DFT results

formula; space group; theory; result; lab value
RhPt2S4; Imma; r2SCAN; "CIE 1976 lightness 76; a* (CIELAB colour) -2; CIELAB b* (+ yellow, − blue) 0.00; chroma (C*ab) 2"; -
Na2RbH3; Immm; HSE06; calculated bandgap 4.1 eV; -
ZnFe2Zr8; C2/m; r2SCAN; E_form 0.0 eV/atom; -
K5FrCl6; C2/m; r2SCAN+rVV10; "hole effective mass at 4° from [101] 5.1 m_e; effective mass of holes in the b direction 8.3 m_e; hole effective mass at 3° from [10−1] 26 m_e"; -
ScPSe4; C2/m; r2SCAN+rVV10; "effective mass of holes at 17° to the bc-plane normal 0.76 m_e; effective mass of holes in the b direction 2.8 m_e; hole effective mass mh* at 17° from [001] 5.5 m_e"; -
C19H12O2S; P-1; r2SCAN + SOC; "spin splitting of the valence band 0.00 meV; linear-in-k valence-band spin-splitting parameter 0.00 eV Å; conduction-band spin splitting 0.00 meV; spin-splitting strength α in the conduction band 0.00 eV Å"; -
Ga8In2Zn; P4/mmm; r2SCAN; volume 20 Å^3/atom; -
NiFe4Nb; F-43m; r2SCAN; "imaginary part of the interband dielectric function at 0.5 eV 114; imaginary part of the interband dielectric function at 0.75 eV 68; imaginary part of the interband dielectric function at 1 eV 51; imaginary part of the interband dielectric function at 1.25 eV 41; imaginary part of the interband dielectric function at 1.5 eV 40; imaginary part of the interband dielectric function at 2 eV 30"; -
Ga3Au2Pd; Pmc2_1; r2SCAN; "unscreened Drude plasma energy 5.35 eV; smallest principal value of unscreened ħω_p 3.45 eV; lowest plasmon energy ħω_pl 13.51 eV; plasmonic quality factor −ε1/ε2 at 633 nm 0.24; solar energy absorption of an opaque layer 31 %; luminous transmittance T_lum for a 10 nm thin film 15 %"; -
InZnAg14; Amm2; r2SCAN; volume 17 Å^3/atom; -
PuSrNa2F8; I-4m2; r2SCAN+U; "absolute local spin moment on Pu including SOC 3.44 μ_B; total spin moment M_spin with spin–orbit coupling (SOC) 3.85 μB per formula unit"; -
C6H12O14P2Zn; P-1; r2SCAN+rVV10; volume 9 Å^3/atom; volume 9.52 Å³/atom (diffraction)